Computed values

According to LDA, CuZnO2 (Pmma) has a volume of 12 Å³/atom. According to MACE-MPA-0 (machine-learned potential), ScZnInO4 (R3m) has a volume of 13 Å³/atom. At the PET-OMat-S (machine-learned potential) level, wurtzite AlN shows a volume of 11 Å³/atom. When AlN (P63mc) is measured, the volume is 10.43 Å³/atom (diffraction). At the GGA-PBEsol level, Ti2InC (P63/mmc) (-0.75% biaxial strain in the (11-20) plane) shows a volume of 15 Å³/atom. At the GGA-PBEsol level, PdNi3Si4 (Pm) shows a volume of 13 Å³/atom. At the PET-OMat-S (machine-learned potential) level, Pt2Pd3Ge2V3 (P3m1) shows a volume of 17 Å³/atom. At the MACE-MPA-0 (machine-learned potential) level, AgTaS3 (R3c) shows a volume of 20 Å³/atom. Measurements on AgTaS3 (Cmc21) find a volume of 18.39 Å³/atom (diffraction). At the r2SCAN+D4 level, AgBiSbI (R3m) shows a volume of 31 Å³/atom. At the MACE-MPA-0 (machine-learned potential) level, La5ScO9 (Cm) shows a volume of 16 Å³/atom. According to Stillinger-Weber (force field), wurtzite CdTe (P6_3mc) has a volume of 34 Å³/atom. As measured, CdTe (F-43m) has a volume of 34.01 Å³/atom (diffraction). According to GGA-PBEsol, CoNi2Cu (C2/m) (-2% biaxial strain in the (001) plane) has a volume of 10 Å³/atom. At the r²SCAN level, Ga6PAs5 (P3m1) (-2.4% biaxial strain in the (10-10) plane) shows a volume of 22 Å³/atom. At the GGA-PBEsol level, Ta2O5 (I4/mmm) (at 7.5 GPa) shows a volume of 18 Å³/atom. Experiment gives Ta2O5 (Pmmm) at ambient pressure a volume of 12.73 Å³/atom (diffraction). According to WC, Cs2PdI6 (I4/mmm) (-0.5% biaxial strain in the (001) plane) has a volume of 39 Å³/atom. At the SevenNet-0 (machine-learned potential) level, PdTe2 (P-3m1) shows a volume of 26 Å³/atom. In experiments on it, the volume is 23.90 Å³/atom (113 K, diffraction). According to LDA, 4H-SiC (P6_3mc) has a volume of 10 Å³/atom. Measurements on SiC (R3m) find a volume of 10.34 Å³/atom (diffraction). According to r²SCAN, wurtzite InN (P63mc) has a volume of 16 Å³/atom. In the lab, it shows a volume of 15.39 Å³/atom (diffraction). According to PBE+D3(BJ), Ru2ClBr5 (Amm2) has a volume of 25 Å³/atom. According to PET-OMat-S (machine-learned potential), TiMn5Sn2 (Amm2) (+1.5% biaxial strain in the (100) plane) has a volume of 15 Å³/atom. At the SevenNet-0 (machine-learned potential) level, FeCoNi2Si8 (Cm) shows a volume of 13 Å³/atom. At the SevenNet-0 (machine-learned potential) level, Cs2LiCoF6 (R-3m) (+2% biaxial strain in the (0001) plane) shows a volume of 17 Å³/atom. According to PET-OMat-S (machine-learned potential), Sr5Si3 (I4/mcm) (+0.5% biaxial strain in the (001) plane) has a volume of 33 Å³/atom. In experiments on unstrained Sr5Si3 (I4/mcm), the volume is 32.17 Å³/atom (298 K, diffraction). According to GFN1-xTB (tight binding), Ga5Al2P2As5 (R3m) (-1.5% uniaxial strain along [1-100]) has a volume of 23 Å³/atom. According to CHGNet 0.3.0 (machine-learned potential), InCu3O2 (R-3m) (+3.6% biaxial strain in the (0001) plane) has a volume of 15 Å³/atom.